formula & symmetry & case & theory & remark & result & experiment \\
\hline
monoclinic Zn2GaAl intermetallic & No. 12 & P = 12 GPa & DFT (PBEsol) & - & mean atomic volume 13.8 Å³/atom & - \\
monoclinic GaBAsSb & No. 9 & - & DFT (PBEsol) & - & bulk modulus B0 85 GPa & - \\
trigonal B2Al4Sb5As & No. 156 & - & HSE06 hybrid DFT & without LO-TO splitting & highest Γ-point phonon frequency 607 cm⁻¹ & - \\
orthorhombic Rb2CuBr3Cl & No. 38 & in the unit cell of Rb2AgBr3Cl & MACE-MPA-0 (machine-learned potential) & without LO-TO splitting & highest Γ-point phonon frequency 254 cm⁻¹ & - \\
tetragonal potassium lithium zinc telluride KLiZnTe2 & No. 119 & - & r2SCAN meta-GGA & - & low-frequency dielectric constant 11.7 & - \\
cubic gold copper silicide AuCuSi & No. 216 & - & r2SCAN meta-GGA & - & mean atomic volume 15.8 Å³/atom & - \\
triclinic lutetium thallium tungsten oxide Lu5TlWO12 & No. 1 & - & r²SCAN+D3(BJ) & - & average high-frequency dielectric constant 4.611; n_avg (long-wavelength limit, mean over directions) 2.147 & - \\
rhombohedral zirconium niobium carbide ZrNb2C2 & No. 166 & - & HSE06 hybrid DFT & - & D(E) averaged from about 0.2 eV below to about 0.2 eV above EF 0.203 states/eV per atom & - \\
orthorhombic rubidium gold bromide Rb2AuBr & No. 63 & in the unit cell of Rb2AuCl & HSE06 hybrid DFT & - & lowest Γ-point phonon frequency excluding acoustic modes (imaginary reported as negative) 19.93 cm⁻¹ & - \\
hexagonal TiRh3 intermetallic & No. 194 & - & r2SCAN meta-GGA & - & heat of formation -0.65 eV/atom & - \\
La2InGa3Al4 & Amm2 & - & DFT-LDA & - & D(E) averaged from about 0.2 eV below to about 0.2 eV above EF 0.508 states/eV per atom & - \\
tetragonal yttrium tantalum germanide YTaGe & No. 129 & - & HSE06 hybrid DFT & without LO-TO splitting & highest Γ-point phonon frequency 213 cm⁻¹ & - \\
tetragonal Li2InBS4 & No. 82 & - & rMGGAC & - & me* 0.56 m_0 & - \\
monoclinic thallium gold iodide TlAuI2 & No. 12 & - & DD-r²SCANH & - & theoretical Eg (direct) 3.523 eV & - \\
tetragonal magnesium silver arsenide MgAgAs & No. 129 & - & DFT (PBEsol) & - & mean atomic volume 18.6 Å³/atom & MgAgAs (F-43m): volume = 20.25 Å³/atom (diffraction) \\
hexagonal calcium zinc telluride Ca2ZnTe3 & No. 182 & - & r2SCAN meta-GGA & - & ρ 4.871 g cm⁻³; average distance from each atom to its closest neighbor 3.094 Å; lattice parameter along the a axis 7.547 Å; lattice constant c 7.304 Å; average distance from Ca to its 6 nearest neighbors 3.124 Å; average distance from Zn to its 6 nearest neighbors 3.079 Å & - \\
orthorhombic In4BSb5 & No. 44 & +1% equibiaxial strain in (001), other strain components zero & HSE03 & - & D(E) averaged from about 0.2 eV below to about 0.2 eV above EF 0.016 states/eV per atom; strain energy per atom 2.056 meV/atom; mean in-plane stress σ∥ (positive = tensile) 1.036 GPa & - \\
Ir4Mg3In5 & P-43m & - & PET-OMat-S (machine-learned potential) & - & Hill shear modulus 22.16 GPa; Hill Young's modulus EH 61.53 GPa; C11 126.4 GPa; C12 74.84 GPa; C44 20.02 GPa; Hill-averaged Poisson ratio 0.389 & - \\
trigonal Mg5ZnS2Te4 & No. 156 & - & r2SCAN meta-GGA & - & me* 0.23 m_0 & - \\
cubic Hf3TiRh4Bi4 intermetallic & No. 215 & - & DFT (PBEsol) & - & heat of formation -0.62 eV/atom & - \\
Fe2BiSbO8 & Immm & - & PBEsol+U+SOC & not the ground state & largest single-site spin moment (m_max) 4.397 Bohr magnetons; highest atom-resolved orbital moment mL in absolute value 0.015 Bohr magnetons & - \\
rhombohedral LuGaCO & No. 166 & - & HSE06 hybrid DFT & - & theoretical band gap Eg 1.59 eV & - \\
tetragonal Mg4AuTl intermetallic & No. 97 & - & r2SCAN meta-GGA & without LO-TO splitting & highest Γ-point phonon frequency 254 cm⁻¹ & - \\
orthorhombic Sc2S2Te & No. 71 & - & DFT (PBEsol) & doubtful & low-frequency dielectric constant 22.4 & - \\